Crystal, Space group, System, expt., Functional, Remark, Result
wurtzite gallium arsenide, -, -, "GaAs (zincblende, F-43m): band gap 1.42 eV (298 K)", GW (G0W0 from PBE), -, calculated Eg 1.34 eV
B2 LuHg, -, -, -, r2SCAN meta-GGA, -, D(E) averaged from about 0.2 eV below to about 0.2 eV above EF 0.571 states/eV per atom; mean magnitude of the group velocity on the Fermi surface 6.311 10⁵ m/s
perovskite lanthanum scandate, -, -, "a = 5.791, b = 8.095, c = 5.68 Å (diffraction, on the paper's own axes), density 5.786 g/cm³ (perovskite, from unit-cell volume)", DFT (PBEsol), -, a-axis length 5.764 angstrom; lattice constant b 8.039 angstrom; unit-cell parameter c 5.639 angstrom; density ρ 5.894 g/cm^3; average distance from each atom to its closest neighbor 2.144 angstrom; minimum distance from O to its nearest neighbors 2.085 angstrom
SiO2, P6222, at 4 GPa, SiO2 (P6222) at ambient pressure: volume 13.23 Å³/atom (diffraction), r2SCAN meta-GGA, -, mean atomic volume 13.3 Å^3/atom
beta-GaS, P63/mmc, "+4.5% biaxial strain in the (0001) plane, other dimensions held", -, PBE+D3, -, strain energy per atom 33.04 meV/atom; direction-averaged in-plane stress σip (positive for tension) 5.003 GPa
ordered WSe₁.₅Te₀.₅, "Pmm2, #25", -, -, HSEsol, doubtful: it includes the strain energy of another functional's geometry, energy per atom referenced to the Pmn21 atomic arrangement 0.720 meV/atom
W₂MoCrN₄, "P3̄m1, #164", "+1.5% strain along [112̄0], no Poisson relaxation", -, DFT (PBEsol), doubtful, calculated Eg 0.00 eV
B₂AsSb, "R3m, #160", [0001] axis strained uniaxially by -2%, -, optB88-vdW, -, "strain energy per atom 5.485 meV/atom; σ (uniaxial, tension positive) -5.405 GPa"